- KLiP₂S₆ (space group P1): r²SCAN+rVV10 volume per atom 22.6 Å3/atom
- Mo₂Mn₄ZnAl (space group R3̄m): DFT (PBE) volume per atom 12.8 Å3/atom
- Mn₅O₂(BO₃)₂ (space group C2): r²SCAN+U volume per atom 11.7 Å3/atom
- U₃B₁₆ (space group Amm2): DFT (PBE) volume per atom 10.2 Å3/atom
- Li₂CuGaP₂ (space group I4̄2d): r2SCAN meta-GGA volume per atom 14.9 Å3/atom
- KNiCl₃ (space group Imma): r²SCANh volume per atom 22.1 Å3/atom [experiment: KNiCl3 (P63cm): volume 23.80 Å³/atom (diffraction)]
- Ta₃PoI₇ (space group P3m1): r²SCAN+rVV10 volume per atom 32.6 Å3/atom
- ZnBeS₂ (space group Cm): r2SCAN meta-GGA volume per atom 16.8 Å3/atom
- CsLiZnS2 (space group P222): r²SCAN+rVV10 volume per atom 22.9 Å3/atom
- P₁₄S₆ (space group P1): r²SCAN+D4 volume per atom 23.9 Å3/atom
- RhPdAs (space group Pnma): r2SCAN meta-GGA volume per atom 15.0 Å3/atom
- LiFeF₄ (space group R3̄): r2SCAN meta-GGA volume per atom 10.8 Å3/atom
- HfTiCN (space group R3m): r2SCAN meta-GGA volume per atom 11.0 Å3/atom
- GeO₂ (space group Pnma): HSE06 hybrid DFT volume per atom 12.8 Å3/atom [experiment: GeO2 (P42/mnm): volume 9.26 Å³/atom (diffraction)]
- HfVSi (space group I4/mmm): r2SCAN meta-GGA volume per atom 15.9 Å3/atom
- KCuHfTe₃ (space group Cmcm): r2SCAN meta-GGA volume per atom 29.5 Å3/atom
- LaLuO3 (space group R-3): r²SCANh volume per atom 15.5 Å3/atom
- LuAcCl₆ (space group P4₂/m): r²SCAN+rVV10 volume per atom 30.3 Å3/atom
- Ca₂EuSbO₆ (space group R3): r2SCAN meta-GGA volume per atom 13.8 Å3/atom
- LiBaAs (space group P6̄m2): r²SCAN+rVV10 volume per atom 26.8 Å3/atom
- TlCaI₃ (space group Cmcm): DFT (PBE) volume per atom 41.6 Å3/atom
- MnZn₂As₂ (space group P3̄m1): r²SCAN+rVV10 volume per atom 18.4 Å3/atom
- Ba₅La₃As₆ (space group R3): r2SCAN meta-GGA volume per atom 32.3 Å3/atom
- UTa4N5 (space group P63/mmc): r2SCAN meta-GGA volume per atom 11.3 Å3/atom